First-principles data

Task: estimate the PBEsol result for Br3 Ca3 Sb1 [Pm-3m, cubic].
Answer: mean electron effective mass 0.37 m_e

Q: What does HSE12+SOC give for Ba2IrO4 [I4/mmm] (-1% biaxial strain in the (110) plane)?
A: The computed band gap is 0.00 eV.
Experiment gives Ba2IrO4 (I4/mmm) a band gap of 0.11 eV (film, 295 K, optical absorption edge).

Q: What does r²SCAN give for Cd1 Mg1 Se2 Te4 Zn4 [C222, orthorhombic] (+2.4% shear, axes [100] and [010])?
A: The static dielectric constant is 10.0.

Task: estimate the PBEsol result for MgCu2SiS4 [I-42m] (+0.75% biaxial strain in the (001) plane).
Answer: energy relative to the unstrained cell 0.610 meV/atom and mean in-plane stress, positive in tension 0.712 GPa

Q: What does HSE06 give for Cu2 S3 Se1 Si1 Sr1 [P1, triclinic] (-0.8% biaxial strain parallel to (001))?
A: The computed band gap is 2.59 eV.

Q: What does SevenNet-0 (machine-learned potential) give for TiTaSi3C5 [P3m1]?
A: The formation energy is -0.21 eV/atom.

Task: estimate the HSE06+D3 result for I2 Sr2 Te1 [P-3m1, trigonal] (-1% biaxial strain parallel to (0001)).
Answer: computed smallest direct gap 4.050 eV, energy relative to the unstrained cell 1.073 meV/atom and mean in-plane stress, positive in tension -0.378 GPa

Q: What does PBEsol give for Ca1 Cu2 Ga2 La1 [P-3m1, trigonal]?
A: The formation energy is -0.37 eV/atom.